Simulation summary

mBEEF predicts that the (010) surface plane of NbRhNi (space group Amm2, no. 38) (3.6 Å film) (remark: doubtful: it includes the strain energy of another functional's geometry) has a γ_surf of 2.39 J/m².
OFR2 predicts that the neutral Teᵢ defect in Pt₅Se₉Te (space group P3m1, no. 156) (45-atom cell) has an average DOS within approximately ±0.4 eV of the Fermi level of 0.273 states/eV per atom.
r2SCAN+rVV10 predicts that the As_{Ga} defect in Ga₂S₂Te (space group I4₁md, no. 109) (1 in 12) (remark: doubtful: it includes the strain energy of another functional's geometry) has a substitution energy E_sub of 2.87 eV.
DFT-HSE06 predicts that the (100) surface plane of RhPd₅ (space group Cmmm, no. 65) (7.7 Å film) (remark: doubtful) has an average DOS within approximately ±0.2 eV of the Fermi level of 1.157 states/eV per atom.
DFT-PBEsol predicts that BaZnIn (space group C2/m) (remark: without LO-TO splitting) has a highest-frequency Γ mode without LO–TO splitting of 139 cm-1.
OFR2 predicts that the Bi_{Sb} defect in La₆RhSb₂ (space group P31m, no. 157) (1 in 6) has an average DOS within approximately ±0.4 eV of the Fermi level of 1.182 states/eV per atom.
DFT-PBEsol gives the (001) surface plane of KGaH₂ (space group Cmcm, no. 63) (4.5 Å film) a valence band maximum below the vacuum level of 3.27 eV.
DFT-HSE06 gives the As_{P} defect in GaP (space group P4₂/mnm, no. 136) (1 in 16) a calculated widest band gap in the vicinity of the Fermi level of 1.811 eV and a calculated energy gap between occupied and unoccupied states of 1.811 eV. When undoped GaP (F-43m) is measured, the band gap is 2.26 eV (approximate).
DFT-r2SCAN predicts that Ba₂Ag₄Sn₃Bi (space group P4̄m2, no. 115) has a lattice parameter along the a axis of 4.872 Å and a lattice parameter c of 11.59 Å.
DFT-HSE06 predicts that Pt₂AgGe (space group C2/m, no. 12) has an average DOS within approximately ±0.4 eV of the Fermi level of 0.245 states/eV per atom.
DFT-PBEsol gives the (111) surface plane of Cu₃Sn (space group Pm3̄m, no. 221) (11.0 Å film) a work function Φ of 4.55 eV.
HSE03 predicts that the (100) surface of HfTi4MoN6 (space group C2/m) (13.6 Å film) has an average DOS within approximately ±0.2 eV of the Fermi level of 0.257 states/eV per atom.
PET-OMAD-S (machine-learned potential) gives the (001) surface plane of TlCdBr₃ (space group Pnma, no. 62) (15.2 Å film) a γ_surf of 0.10 J/m².
r2SCAN+rVV10 predicts that CrSb₃Se₆S₂ (space group C2/m, no. 12) has an average DOS within approximately ±0.4 eV of the Fermi level of 0.285 states/eV per atom, a spin polarization near EF of -2.90 %, a maximum local spin moment of 2.850 μB and a mixing enthalpy with respect to R3̄m CrSb₃S₈ and R3̄m CrSb₃Se₈ of 2.055 meV per atom.
DFT-PBEsol predicts that SrAuBi (space group F4̄3m, no. 216) has a volume of 29.3 Å³ per atom. As measured, SrAuBi (P63/mmc) has a volume of 28.80 Å³/atom (diffraction).
DFT-PBEsol predicts that the Al_{Sn} defect in Ca₆Sn₂NS (space group Fm3̄m, no. 225) (1 in 8) has an average DOS within approximately ±0.4 eV of the Fermi level of 0.498 states/eV per atom.
BEEF-vdW gives RuRhCo (space group I4mm, no. 107) (remark: doubtful: it includes the strain energy of another functional's geometry) a formation energy per atom of 0.14 eV per atom.
PBEsol+DMFT gives Zr₂Nb₉ (space group C2/m, no. 12) a largest persistent d-electron local moment in the paramagnet of 0.156 μB, a max. instantaneous d moment of 1.755 μB and a mass enhancement factor of 1.103.
rev-vdW-DF2 gives the neutral Zrᵢ defect in Zr₂C (space group P3̄m1, no. 164) (27-atom cell) an average DOS within approximately ±0.4 eV of the Fermi level of 0.878 states/eV per atom.
B3LYP gives the neutral Vac_{Te} defect (site 1 of 2) in Sb₃Te₂S (space group P3̄m1, no. 164) (48-atom cell) a calculated widest band gap in the vicinity of the Fermi level of 0.241 eV and a calculated energy gap between occupied and unoccupied states of 0.241 eV.
r2SCAN+D3(BJ)-ATM predicts that the (101̄0) surface plane of Hf₄CN₃ (space group P3̄m1, no. 164) (10.9 Å film) has a γ_surf of 2.67 J/m².
HSEsol+SOC gives a (100) thin film of AuGeTe₄ (about 10 Å thick (on the ordered crystal's own axes), with Se for the outermost Te) a calculated E_gap of 0.00 eV.
rev-vdW-DF2 gives the Ga_{Si} defect (next to 10 Ni) in CoNi₇Si₂Ge₂ (space group Pm, no. 6) (1 in 4) an average DOS within approximately ±0.4 eV of the Fermi level of 0.480 states/eV per atom.
DFT-PBEsol predicts that the neutral Vac_{Ti} defect (next to 8 Fe) in Ti₃MnFe₂ (space group P4/mmm, no. 123) (24-atom cell) has an average DOS within approximately ±0.4 eV of the Fermi level of 0.950 states/eV per atom, a spin polarization near EF of -33.99 % and a maximum local spin moment of 0.959 μB.
BLYP gives MoWPt₂ (space group C2/m, no. 12) (remark: doubtful: it includes the strain energy of another functional's geometry) a formation energy per atom of -0.21 eV per atom.
GFN1-xTB (tight binding) predicts that the neutral Vac_{As} defect (3-fold site) in AlB₃P₂As₂ (space group P3m1, no. 156) (32-atom cell) has an average DOS within approximately ±0.4 eV of the Fermi level of 0.054 states/eV per atom.
HISS predicts that PdPt3Si8 (space group C2/m) has a mixing enthalpy with respect to Pnnm PtSi₂ and Pnnm PdSi₂ of 1.926 meV per atom.
rMS-RPBEl predicts that the Pb_{Al} defect (next to 6 Al and 6 Mn) in MnAl₂ (space group Cmcm, no. 63) (1 in 24) (remark: not the ground state; doubtful: it includes the strain energy of another functional's geometry) has a substitution energy E_sub of 2.20 eV.
DFT-r2SCAN predicts that the (100) surface plane of Ni₂CuIn (space group I4̄m2, no. 119) (7.5 Å film) (remark: doubtful) has an average DOS within approximately ±0.2 eV of the Fermi level of 0.784 states/eV per atom.
HSE06+D3(BJ) gives Nb4Se3S5 (space group Cm) an average DOS within approximately ±0.4 eV of the Fermi level of 0.407 states/eV per atom and a mixing enthalpy with respect to P3̄m1 NbSe₂ and P3̄m1 NbS₂ of 1.078 meV per atom.
DFT-r2SCAN gives Li₄SiGeS₆ (space group Cm, no. 8) an absorption edge at α = 10 μm⁻¹ of 4.145 eV, an optical reflectance for 589 nm light of 15.85 %, an index of refraction n for 589 nm light of 2.322, a k at 589 nm of 0.036, an index of refraction n for 193 nm light of 2.393 and a k at 193 nm of 1.368.
DFT-HSE06 gives NiRhCo8Pt (space group Cm) (remark: doubtful: it includes the strain energy of another functional's geometry) a mixing enthalpy with respect to C2/m Rh₂Co₈Pt and C2/m Ni₂Co₈Pt of -13.06 meV per atom.